Calculated properties

cubic TiNi2 [Fd-3m] / DFT (r2SCAN) / a-axis length 6.646 Å / D_calc 7.479 g cm⁻³ / mean distance to the closest neighbouring atom 2.485 Å / avg. distance from Ni to its 6 NNs 2.350 Å
solid hydrogen peroxide (HO) / HSE06+D3 / theoretical minimum direct energy gap 7.301 eV
rhombohedral In4Al4NAs7 [R3m], pressurized to 1 GPa / HISS / volume 23.1 A^3/atom
orthorhombic LiYLuF7 [Amm2] / HSE06+BSE (remark: doubtful) / binding energy of the lowest zero-momentum exciton 3.549 eV / lowest optically allowed excitonic transition energy 5.108 eV / real part of the complex refractive index at 589 nm with excitonic effects 1.513
hexagonal Ti6TaAlC4 [P-6m2] / PET-MAD-S 1.6 (machine-learned potential) / modulus of rigidity (Hill average) 84.09 GPa / Hill Young's modulus EH 215.9 GPa / elastic modulus C11 307.6 GPa / elastic modulus C12 115.1 GPa / elastic modulus C13 84.79 GPa / elastic modulus C33 312.6 GPa
zinc-blende BeS [F-43m], +2% uniaxial strain along [110] / DFT (r2SCAN) / lowest optical phonon frequency at Γ (imaginary shown as negative) 535.2 cm^-1 / directionally averaged lattice thermal conductivity κL at 300 K 133.5 W/(m K) / average κL at 300 K (isotopically pure) 144.2 W/(m K)
MgCdO2 [R3m], at 8 GPa / r²SCAN+D3(BJ) / theoretical minimum direct energy gap 1.267 eV
tetragonal AgAu5Cd2 [I4/mmm], cell parameters taken from AgAu5In2 / DFT (r2SCAN) / lowest optical phonon frequency at Γ (imaginary shown as negative) 27.08 cm^-1
MgLa3N [Pm-3m] / TPSS / N(E) within ~0.2 eV of EF 0.904 states/eV per atom
AuF3 [R-3m] / hybrid DFT (HSE06) / theoretical energy band gap 0.00 eV
V2Al3 [C2/m] / MS-PBEl / heat of formation -0.25 eV/atom
monoclinic PdSe2 [P2_1/c], -1% isotropic strain within the (001) plane / DFT (LDA) (remark: without LO-TO splitting) / highest optical phonon frequency at Γ 246 cm^-1 [measured: unstrained PdSe2 (orthorhombic puckered pentagonal layered, Pbca): highest zone-centre phonon = 271.5 cm⁻¹ (300 K, Raman)]
PtAl7 [Fm-3m] / hybrid DFT (HSE06) (remark: doubtful) / N(E) within ~0.2 eV of EF 0.279 states/eV per atom
tetragonal RbKCaH4 [I4mm] / hybrid DFT (HSE06) / theoretical energy band gap 4.49 eV
rocksalt ZrN [Fm-3m] / hybrid DFT (HSE06) / volume 11.9 A^3/atom [measured: volume = 11.99 Å³/atom (diffraction)]
tetragonal LaAgN [P4/nmm] / hybrid DFT (HSE06) / theoretical energy band gap 0.00 eV
La2TeS [P63/mmc] / DFT (r2SCAN) / N(E) within ~0.2 eV of EF 0.339 states/eV per atom
tetragonal La2Zn2PSbO2 [P4mm], +3% uniaxial deformation along [100], cell otherwise fixed / GAM (remark: doubtful) / lowest optical phonon frequency at Γ (imaginary shown as negative) 26.80 cm^-1
rhombohedral TlAlPAs [R3m] / hybrid DFT (HSE06) / theoretical minimum direct energy gap 0.848 eV
cubic Sc3WO [Pm-3m] / SCAN+rVV10 / heat of formation -1.16 eV/atom
trigonal CaScCu2Ga2 [P-3m1] / hybrid DFT (HSE06) / lowest optical phonon frequency at Γ (imaginary shown as negative) 92.13 cm^-1
rhombohedral Ca2CuZn3 [R-3m] / HSEsol+SOC / theoretical energy band gap 0.00 eV
InPS4 [I-4], +0.5% uniaxial strain along [001] / DFT (r2SCAN) / a-axis length 5.728 Å / c lattice constant 9.091 Å / D_calc 3.051 g cm⁻³ / mean distance to the closest neighbouring atom 2.120 Å / min. In–1NN distance 2.499 Å / distance from In to its farthest first-shell neighbor 2.499 Å [measured: unstrained InPS4 (I-4): a = 5.6, c = 9.02 Å (structure determination); unstrained InPS4 (tetragonal, I-4): density = 3.16 g/cm³]
L12 TiAl3 [Pm-3m] / optB86b-vdW / volume 15.6 A^3/atom